27R-silicon carbide, uniaxial [0001] strain of +2% / DFT (PBEsol) / cell volume per atom 10.5 Å³/atom; vs experimental value: unstrained SiC (27-layer polytype, R3m): volume = 10.34 Å³/atom (diffraction)
AgHSe in Aem2, +3% equibiaxial strain in (100) / SCAN+rVV10 / strain energy per atom 2.160 meV atom⁻¹ / mean in-plane stress σ∥ (positive = tensile) 0.650 GPa
Mg3CdSSeTe2 in Cm, at 2 GPa / HSEsol / computed bandgap energy 2.35 eV
calcium telluride in P6_3/mmc / DFT (PBEsol) / highest phonon frequency at q = 0 for the cell used in the calculation 179.3 1/cm
ZrAgZn2 in P4/mmm / DFT (PBEsol) (remark: without LO-TO splitting) / highest optical phonon frequency at Γ 207 1/cm
Al3GaP3As in Pmm2 / DFT (PBEsol) / static dielectric constant 11.3
Mg2CdTe3 (magnesium cadmium telluride) in Cmc2_1 / PET-MAD-S 1.6+D3(BJ) (machine-learned potential) / cell volume per atom 33.6 Å³/atom
K2TeCl4 in I4/mmm / r2SCAN meta-GGA / lowest zone-centre optic mode frequency (negative when imaginary) 51.94 1/cm / mean clamped-ion dielectric constant 2.976 / long-wavelength refractive index n∞ averaged over polarisation directions 1.725 / Δn (ne − no) -0.277
intermetallic Mn3Pb in P4mm / WC / DOS within ~0.4 eV of EF 0.923 states/eV per atom / highest spin moment of any atom 2.890 μB
intermetallic Ir3Ga2Al in P4/mmm / PET-OMAD-S (machine-learned potential) / incompressibility 224 GPa
intermetallic AgInSn in Pmc2_1 / HSE06 hybrid DFT / computed bandgap energy 0.00 eV
Zr2CSb in P6_3/mmc / r2SCAN meta-GGA / enthalpy of formation -0.94 eV per atom
intermetallic Au2Sn in I4/mmm / r2SCAN meta-GGA (remark: without LO-TO splitting) / highest optical phonon frequency at Γ 139 1/cm
SrB2PtO6 in R-3, at 2 GPa / HSE06 hybrid DFT / computed bandgap energy 4.08 eV
intermetallic Cs4BaSr3Bi4 in I-42m, -0.8% equibiaxial strain in (001) / PET-OMat-S (machine-learned potential) / strain energy per atom 0.426 meV atom⁻¹ / mean in-plane stress σ∥ (positive = tensile) -0.164 GPa
Ba3Se2Te in P-3m1, fixed Sr3Se2Te cell / HSE06 hybrid DFT / computed bandgap energy 2.07 eV
PbHgZn2S4 in R3m / DFT (PBEsol) / cell volume per atom 23.8 Å³/atom
Y2RuTe (yttrium ruthenium telluride) in R-3m / HSE06 hybrid DFT / lowest zone-centre optic mode frequency (negative when imaginary) 79.59 1/cm
intermetallic Sc2AuGa3 in P3m1 / DFT-LDA / DOS within ~0.2 eV of EF 0.268 states/eV per atom
arsenic triselenide in C2/m, uniaxial [100] strain of +1.5% / HSE06+D3(BJ) (remark: without LO-TO splitting) / highest optical phonon frequency at Γ 263 1/cm
MgZnO2 (magnesium zinc oxide) in Pmmn / MGGAC / computed bandgap energy 3.36 eV; vs experimental value: MgZnO2 (alloy, P63mc): band gap = 4.5 eV (film)
Pb2MnO3 in Immm / HSEsol (remark: not the ground state) / cell volume per atom 15.1 Å³/atom
zirconium monosulfide in P4/nmm / DFT-LDA / enthalpy of formation -1.73 eV per atom
SnSi2CGe2 in Imm2 / HSE06 hybrid DFT / computed bandgap energy 0.00 eV
InGa3VSb5 in R3m / WC / computed bandgap energy 0.00 eV
NaLiAl2O4 (sodium lithium aluminum oxide) in R-3m, superlattice period 1 + 1 / r2SCAN meta-GGA / effective mass of electrons 0.53 m0
intermetallic Ta6NiPt in Pm-3 / r2SCAN meta-GGA / DOS within ~0.2 eV of EF 0.955 states/eV per atom
BaScSiF in P4/nmm, +1.5% equibiaxial strain in (100) / DFT (PBEsol) / lowest zone-centre optic mode frequency (negative when imaginary) 58.24 1/cm
MgPbSe2 (magnesium lead selenide) in P-3m1 / HSE06 hybrid DFT / cell volume per atom 25.0 Å³/atom
Ge11C in P3m1 / HSEsol / computed bandgap energy 0.00 eV
intermetallic TaNbAl6 in P4/mmm / HSE06 hybrid DFT (remark: without LO-TO splitting) / highest optical phonon frequency at Γ 362 1/cm
NaS2F2 in C2/m / WC / enthalpy of formation -1.29 eV per atom